Computed values

[DFT-r2SCAN] cubic TiCl in Fm-3m, #225, no spin: E_form = -0.34 eV per atom
[DFT-PBEsol] monoclinic Ba2TiO4 in P21/c, #14: E_form = -3.09 eV per atom; vs experimental value: formation enthalpy -2243 kJ/mol
[DFT-HSE06] AgReO4 scheelite: E_form = -1.25 eV per atom; vs experimental value: formation enthalpy -736.4 kJ/mol
[rev-vdW-DF2] orthorhombic Lu2Se2S in Immm, #71: E_form = -1.89 eV per atom
[DFT-r2SCAN] hexagonal Sc3Mg3Pd2 in P-62m, #189: E_form = -0.48 eV per atom
[DFT-r2SCAN] spinel CdIn2Se4: E_form = -0.72 eV per atom
[r²SCAN+rVV10] orthorhombic Ga8Ge in Fmmm, #69: E_form = 0.12 eV per atom
[DFT-r2SCAN] orthorhombic KGaTe2 in Fdd2, #43: E_form = -0.81 eV per atom
[B3LYP] La16LuBi15O48 in R3: E_form = -2.51 eV per atom
[DFT (LDA)] triclinic Zr48CoSi15 in P1, #1: E_form = -0.57 eV per atom
[DFT (LDA)] rhombohedral Bi3Te4 in R-3m, #166: E_form = -0.16 eV per atom
[DFT-r2SCAN] NeY16Hf4N20 in P-4, no spin: E_form = -1.81 eV per atom